Simulation summary

trigonal ordered AlAs0.5Sb0.5 in P3m1 by PBE0 => calculated smallest valence-to-conduction band gap at the same k-point 1.456 eV
InAlO3 in R3c, +0.75% uniaxial strain along [1-100] by GGA-PBEsol => lattice parameter a 5.176 Å, c lattice constant 13.31 Å, mass density 6.153 g/cm^3, mean distance to the closest neighbouring atom 1.936 Å, distance from oxygen to the closest atom in its first coordination shell 1.889 Å, longest O–neighbour distance in the first coordination sphere 2.295 Å
tetragonal TiGe3O6 in P4/mmm by GGA-PBEsol => E_f -1.67 eV/atom
monoclinic W2Mo2S3Te5 in Pm, -1.5% uniaxial strain along [100] by r2SCAN+D3(BJ) => volume 22.8 Å3/atom
monoclinic HfZrNb2O8 in P2, on the lattice of HfZrTi2O8 by GGA-PBEsol (remark: doubtful) => electronic density of states near the Fermi level (within about 0.4 eV) 0.508 states/eV per atom
orthorhombic W2MoO9 in Cmmm by PET-OMat-S (machine-learned potential) => lowest zone-center optical phonon frequency (negative if imaginary) -323.8 cm^-1
trigonal In5GaPAs5 in P3m1, -0.75% biaxial strain in the (0001) plane by GGA-PBEsol => strain along the (0001) plane normal 0.447 %
orthorhombic TiNbGe4 in Amm2 by PET-OMAD-S (machine-learned potential) (remark: without LO-TO splitting) => highest-frequency Γ mode without LO–TO splitting 265 cm^-1
trigonal BiSbTe2 in P3m1, +1.2% uniaxial strain along [1-100] by LDA => energy difference ΔE with respect to the unstrained lattice 0.664 meV per atom, tension-positive uniaxial stress 0.538 GPa
monoclinic AgCrMn3O8 in C2/m by r²SCAN => electron effective mass m* 1.05 mₑ
monoclinic In6Se7 in P21/m by GGA-PBEsol => lattice parameter a 9.382 Å, b-axis length 4.060 Å, c lattice constant 17.43 Å, mass density 6.316 g/cm^3, mean distance to the closest neighbouring atom 2.717 Å, conventional-cell β 100.5 degrees; vs measured: a = 9.433, b = 4.068 Å (300 K, powder X-ray diffraction, on the paper's own axes)
orthorhombic Mn2CuAl in Pmmm by GGA-PBEsol => volume 12.4 Å3/atom
trigonal HfSn2O6 in P-3m1 by LDA => directionally averaged hole effective mass (harmonic mean) 1.319 mₑ
ZnCl2, atomically thin sheet by WC => valence band maximum below the vacuum level 7.75 eV
cubic Li2PdAl in F-43m by PET-MAD-S 1.6 (machine-learned potential) => E_f -0.52 eV/atom
tetragonal ScInAl2N4 in I-4, -1% biaxial strain in the (001) plane by PET-OMAD-S (machine-learned potential) => volume 12.4 Å3/atom
tetragonal Fe5Co6Pt2Ni in P4mm, -1.5% uniaxial strain along [110] by GGA-PBEsol => lattice parameter a 2.779 Å, c lattice constant 20.75 Å, mass density 11.21 g/cm^3, mean distance to the closest neighbouring atom 2.411 Å, distance from cobalt to the closest atom in its first coordination shell 2.361 Å, longest Co–neighbour distance in the first coordination sphere 2.817 Å
tetragonal ordered W0.75Mo0.25O3 in P4/mmm, +1% biaxial strain in the (001) plane, other dimensions held by SevenNet-0 (machine-learned potential) => energy difference ΔE with respect to the unstrained lattice 5.239 meV per atom, avg. in-plane stress (+ = tension) 5.687 GPa
tetragonal Y2AgGa in P4/mmm by LAK => E_f -0.45 eV/atom
Ba2SrO3 in P-3m1 by GGA-PBE (remark: doubtful) => directionally averaged hole effective mass (harmonic mean) 1.083 mₑ
rhombohedral ordered In0.6Al0.4P in R3m by LDA => calculated smallest valence-to-conduction band gap at the same k-point 1.149 eV; vs measured: In0.6Al0.4P (alloy, P63mc): band gap 2.23 eV (nanostructure, 300 K, photoluminescence)
hcp Al in P63/mmc, +1% biaxial strain in the (0001) plane by EAM (force field) => energy difference ΔE with respect to the unstrained lattice 1.483 meV per atom, avg. in-plane stress (+ = tension) 1.363 GPa
SnGe2SeTe2 in P3m1 by LDA => calculated bandgap energy 0.30 eV
tetragonal HfVO4 in P-4m2, at 3 GPa by GGA-PBE => volume 10.2 Å3/atom
monoclinic ordered In0.75Al0.25N in Pm, -1% uniaxial strain along [100] by LDA => electron effective mass m* 0.08 mₑ
PdNiGeSi in Pmn21 by GGA-PBE => lattice parameter a 3.341 Å, b-axis length 5.727 Å, c lattice constant 6.047 Å, mass density 7.632 g/cm^3, mean distance to the closest neighbouring atom 2.408 Å, distance from palladium to the closest atom in its first coordination shell 2.459 Å
Ge3Si3N8 in Pm, +1.6% biaxial strain in the (010) plane by HSE06@PBE => calculated smallest valence-to-conduction band gap at the same k-point 4.516 eV
SrZn2Si2 in P-3m1 by r²SCAN (remark: doubtful: it includes the strain energy of another functional's geometry) => E_f -0.10 eV/atom
rhombohedral CaPbC2O6 in R-3 by GGA-PBEsol (remark: without LO-TO splitting) => highest-frequency Γ mode without LO–TO splitting 1416 cm^-1
tetragonal ordered Zr0.75Hf0.25O2 in P-4m2 by GGA-PBEsol => lattice parameter a 3.575 Å, c lattice constant 10.32 Å, mass density 7.306 g/cm^3, mean distance to the closest neighbouring atom 2.070 Å, distance from oxygen to the closest atom in its first coordination shell 2.070 Å, longest O–neighbour distance in the first coordination sphere 2.072 Å
monoclinic VTi3Si3Ge in Pm by PET-OMat-S (machine-learned potential) => Voigt–Reuss–Hill shear modulus 84.88 GPa, VRH-averaged elastic modulus E 212.8 GPa
tetragonal ordered AgCl0.5Br0.5 in P4/mmm by GGA-PBE => energy relative to the R-3m ordering 1.937 meV per atom